DFT results

OFR2 gives Rh substituting for Ga in zinc-blende GaSb in F-43m (1 in 16) (remark: doubtful: the moment doesn't fit the electron count, so bands are partly filled on this k-mesh) a net μ_spin per cell of 0.667 μ_B and a maximum local spin moment of 0.213 μ_B.
PBEsol gives Hf4IrRh3As4 in P-43m, #215 a bulk modulus of 171 GPa.
PET-OMAD-S (machine-learned potential) gives LuLi3Ag2 in C2/m, #12 (remark: doubtful: the cell and its end members may not have kept one structure) a mixing energy relative to LuAg5 and LuLi5 in the C2/m structure of -154.2 meV per atom.
HSE06 predicts that the (110) surface plane of cadmium germanium nitride in I-42d, #122 (8.6 Å slab) has a surface energy σ of 1.59 J/m².
vdW-DF-cx gives potassium hexafluorotechnetate(IV) in P-3, #147 (remark: doubtful: the average over energy may be far from the value at the Fermi level itself, and can even change the other way) a DOS within ~0.4 eV of E_F of 0.920 states/eV per atom.
r2SCAN gives Au3SnSb2 in Fmmm, #69 a DOS within ~0.4 eV of E_F of 0.395 states/eV per atom, a modulus of rigidity (Hill average) of 22.20 GPa, a modulus of elasticity (Hill average) of 61.22 GPa, a Poisson's ratio (Voigt–Reuss–Hill average) of 0.379, a v_L (polycrystal) of 3.167 km/s and a transverse sound velocity v_t of the polycrystalline aggregate of 1.398 km/s.
BEEF-vdW gives Ti4GeN3 in P63/mmc, #194 a DOS within ~0.4 eV of E_F of 0.481 states/eV per atom.
PBEsol predicts that neutral antisite cobalt on the manganese sublattice in MoMn2Co in Fm-3m, #225 (cell size N_atoms = 32) (remark: doubtful) has a DOS within ~0.4 eV of E_F of 0.771 states/eV per atom, a DOS spin polarization near E_F of -6.33 %, a net μ_spin per cell of 38.21 μ_B and a maximum local spin moment of 2.071 μ_B.
r2SCAN predicts that the (11-20) surface of Mg4IrPtIn2 in P-6m2 (6.9 Å film) has a work function φ of 4.16 eV.
HSEsol gives Ta2Mo in C2/m, #12 a DOS within ~0.2 eV of E_F of 0.705 states/eV per atom.
N12 gives a (010) film of Tl4InI5 (thickness ~10 Å, Au replacing the outermost In atoms) an ionization energy of 4.82 eV.
HSE06 gives the (10-10) surface plane of W2Fe3Si in P63/mmc, #194 (8.1 Å slab) a theoretical energy gap of 0.00 eV.
r2SCAN predicts that a substitutional tellurium impurity at the sulfur site (site 3 of 5) in Mg2Pb4S5Se in Pmm2, #25 (substituted fraction x = 1/20) has an a-axis length of 4.020 Å, a b of 5.899 Å, a lattice constant c of 12.46 Å, an average nearest-neighbor distance at the 6-coordinate dopant site of 3.046 Å and a ΔV_atom/V_atom of 1.236 %.
BEEF-vdW gives dicalcium germanate in Fddd, #70 a hole effective mass m_h* harmonically averaged over directions of 1.724 m0.
r²SCAN+D3(BJ) predicts that 1T-titanium(IV) telluride in P-3m1, #164 has a DOS within ~0.4 eV of E_F of 0.458 states/eV per atom.
r2SCAN gives the (100) surface of La2Sc2BiSb in I4mm (4.5 Å film) a work function φ of 3.13 eV.
PBEsol gives TiPtS4 in I41md, #109 an enthalpy of formation of -0.66 eV atom⁻¹.
HSE06 predicts that a (100) film of strontium dioxide (thickness ~10 Å, Se replacing the outermost O atoms) has a conduction band minimum below the vacuum level of 3.07 eV.
HISS gives a substitutional gallium impurity at the cobalt site in cobalt metaborate in C2/c, #15 (dopant: Ga, 12.5%) (remark: not the ground state) a theoretical HOMO-LUMO energy gap ΔE_HL of 1.471 eV, a net μ_spin per cell of 20 μ_B and a maximum local spin moment of 2.740 μ_B.
HSE06 gives a (110) film of MgPtIn (thickness ~11 Å, Cd replacing the outermost In atoms) a theoretical energy gap of 0.00 eV.
r²SCAN+D3(BJ) predicts that a sheet of ScI3 in R-3 (1 layer) has a conduction band minimum below the vacuum level of 4.05 eV.
PBEsol predicts that the (110) surface of Ga-III in I4/mmm (10.0 Å film) has a work function φ of 4.30 eV. Measurements on Ga (Cmce) find a work function of 4.2 eV.
PET-OMAD-S (machine-learned potential) predicts that the (11-20) surface plane of ordered InAs0.2Sb0.8 in R-3m, #166 (4.2 Å slab) has a surface energy σ of 0.35 J/m².
r2SCAN predicts that a substitutional phosphorus impurity at the selenium site (site 1 of 4) in TaMoS2Se2 in P3m1, #156 (substituted fraction x = 1/12) (remark: doubtful: it includes the strain energy of another functional's geometry) has a substitution energy of 1.39 eV.
r²SCAN+SOC gives a substitutional sulfur impurity at the nitrogen site (next to 3 Mo and 2 Zr) in ZrMoN2 in P-6m2, #187 (substituted fraction x = 1/16) a DOS within ~0.4 eV of E_F of 0.433 states/eV per atom.
LDA predicts that a substitutional cadmium impurity at the aluminum site (next to 1 As and 3 P) in Al6P5As in C222, #21 (substituted fraction x = 1/24) has a theoretical width of the largest electronic gap close to E_F of 1.347 eV and a theoretical HOMO-LUMO energy gap ΔE_HL of 0.000 eV.
r²SCAN+SOC predicts that the (110) surface plane of MgZrPdCu in F-43m, #216 (11.3 Å slab) (remark: doubtful) has a DOS within ~0.2 eV of E_F of 0.720 states/eV per atom.
HSEsol predicts that neutral interstitial carbon in Hf2Pd9Bi in P4/mmm, #123 (cell size N_atoms = 24) has a DOS within ~0.4 eV of E_F of 0.337 states/eV per atom.
BEEF-vdW predicts that the (11-20) surface plane of AgInSeTe in R3m, #160 (6.7 Å slab) (remark: doubtful: it includes the strain energy of another functional's geometry) has a surface energy σ of 0.21 J/m².
PBEsol predicts that a (10-10) film of MgPd3Cu2 (about 7 Å thick ({211} on the underlying cubic axes)) has a DOS within ~0.2 eV of E_F of 0.313 states/eV per atom.
r2SCAN predicts that a (110) film of Sc2PtPd (thickness ~9 Å, Ru replacing the outermost Pd atoms) (remark: doubtful) has a DOS within ~0.2 eV of E_F of 0.562 states/eV per atom.
BEEF-vdW predicts that the (10-10) surface plane of Pd3Au3Ag in P63/m, #176 (12.9 Å slab) has a DOS within ~0.2 eV of E_F of 0.579 states/eV per atom.